With DFT-PBE, we obtain for Pt2Mo-type VNi2(100) (6.3 Å thick film) a mean nearest-neighbor separation of 2.419 Å, a slab thickness between the outermost nuclei of 4.901 Å and a minimum nearest-neighbour distance of 2.374 Å.

Calculations on ZrWTe8(100) in No. 89 (6.5 Å thick film) with revPBE yield an electron work function of 4.39 eV.

In experiments on ZnTe (F-43m), the volume is 28.22 Å³/atom (diffraction). With DFT-r2SCAN, we obtain for ZnTe an average volume per atom of 28.6 Å³ per atom.

With DFT-PBEsol, we obtain for GeSi3O8 in C2 (remark: doubtful) a cell length c of 6.957 Å.

Calculations on the (100) surface of Pb2Si3C5 in C2 (15.0 Å film) with DFT (LDA) yield a calculated smallest valence-to-conduction band gap at the same k-point of 0.986 eV.

With DFT-PBE, we obtain for the (010) surface of MnP-type PdGe in Pnma (5.4 Å film) an E_surf of 1.01 J/m².

Calculations on Ni-site Mn (next to 12 Ni) in Fe2Ni3 in No. 166 (16.7% Mn doping) with DFT (LDA) yield a density of states within about 0.4 eV of the Fermi energy of 1.422 states/eV per atom, a spin polarisation of the electronic states near the Fermi level of -28.85 %, a net magnetic moment of the simulation cell (spin only) of 12.42 μB and a largest single-site spin moment (m_max) of 2.509 μB.

Calculations on Ni3RuSi8 in Pm-3m with DFT-PBE yield an average volume per atom of 13.8 Å³ per atom.

With PBE+U, we obtain for Zn2Mn3O8 in No. 186 a calculated widest gap in the density of states around E_F of 0.998 eV and a calculated energy gap between occupied and unoccupied states of 0.998 eV.

Calculations on ordered RuGa0.5Al0.5(110) in No. 123 (6.3 Å thick film) with DFT-PBEsol yield an electron work function of 4.78 eV.

Calculations on N-site S (site 4 of 4) in Sn3N4 in No. 159 (1 out of 16) with DFT-PBE (remark: doubtful: it includes the strain energy of another functional's geometry) yield a substitution energy E_sub of -0.42 eV.

With PBE+D3(BJ), we obtain for a sheet of TiSnSe4 in No. 10 (1L) a cleavage energy of 0.42 J/m².

With DFT-PBEsol, we obtain for a sheet of SnGeTe3Se (remark: doubtful) an electron work function of 5.05 eV.

With DFT-PBE, we obtain for 2H-Si0.5Ge0.5(10-10) (H-terminated 6.8 Å slab) an ionisation energy of 4.58 eV.

Experimentally, Ni (Fm-3m) has a plasma energy of 4.9 eV. Calculations on Ni with DFT-PBEsol (remark: doubtful) yield a direction-averaged ω_p of 7.203 eV.

Calculations on Sn-site Bi in SnSi2CGe2 in No. 156 (1 out of 4) with DFT (LDA) yield an a of 3.804 Å, a cell length c of 9.264 Å, a mean dopant-site bond length (CN = 3) of 2.436 Å and a lattice volume change on a per-atom basis of 1.991 %.

Calculations on ordered Ta0.75Nb0.25P in No. 5 with DFT-HSE06 yield a calculated VBM–CBM gap of 0.00 eV.

Calculations on a neutral native O interstitial in gahnite (ZnAl2O4) (calculated in a cell of 28 atoms) with DFT-PBEsol yield a max. displacement of host atoms of 0.686 Å.

With PBE+D3, we obtain for a sheet of HgGeBr5Cl (remark: doubtful: it includes the strain energy of another functional's geometry) an enthalpy of formation of -0.58 eV/atom.

Calculations on GePbCSn(11-20) in No. 160 (4.1 Å thick film) with PW91+SOC yield an ionisation energy of 4.53 eV.

Calculations on Ba2ZrTiO6 in No. 123 with DFT-PBEsol yield an enthalpy of formation of -3.30 eV/atom.

With DFT-PBE, we obtain for Si-site Al (next to 3 Si and 1 Sn) in Si3Ge2Sn in No. 156 (1 out of 12) (remark: doubtful) a substitution energy E_sub of -0.10 eV.

With DFT-PBEsol, we obtain for NiSi2(110) in No. 225 (3.8 Å thick film) an E_surf of 1.46 J/m².

In experiments on the (110) surface of CdTe (F-43m), the ionisation energy is 5.8 eV ((110) face). With HSE06@PBE, we obtain for CdTe(110) (4.7 Å thick film) an ionisation energy of 5.84 eV.

With MACE-MPA-0 (machine-learned potential), we obtain for perovskite SrTaNO2 in I4/mcm an enthalpy of formation of -2.48 eV/atom.

With LAK, we obtain for Nb3AlC2 in No. 194 a density of states within about 0.4 eV of the Fermi energy of 0.272 states/eV per atom.

With PBE+D3(BJ), we obtain for S-site Cl (next to 3 Mo) in MoVS4 in No. 187 (1 out of 16) a substitution energy E_sub of 0.62 eV.

With DFT-PBEsol, we obtain for AlIn3PAs3 in No. 6 a maximum zone-centre vibrational frequency of the computational cell of 389.8 1/cm and a formation energy referenced to the Pm phases of In4PAs3 and Al4PAs3 of 10.11 meV per atom.

With r2SCAN+D3(BJ), we obtain for Li3Al2 in No. 166 (remark: doubtful: it includes the strain energy of another functional's geometry) an enthalpy of formation of -0.20 eV/atom.

Calculations on ilmenite-type MgSiO3(0001) (4.6 Å thick film) with HSE06@PBE yield an electron affinity (EA) of 1.10 eV.

Calculations on the (11-20) surface of GeSb2Se4 in R-3m (7.6 Å film) with DFT-PBEsol yield a mean nearest-neighbor separation of 2.512 Å, a slab thickness between the outermost nuclei of 8.324 Å and a minimum nearest-neighbour distance of 2.413 Å.

Calculations on TiP(11-20) in No. 194 (5.2 Å thick film) with DFT-PBEsol yield a density of states within about 0.2 eV of the Fermi energy of 0.592 states/eV per atom.